Crystal	Symmetry	measured	Method	Volume [Å³ per atom]
yttrium trifluoride (YF3)	Pm-3m, No. 221	YF3 (Pnma): volume = 11.95 Å³/atom (diffraction)	DFT-r2SCAN	20.6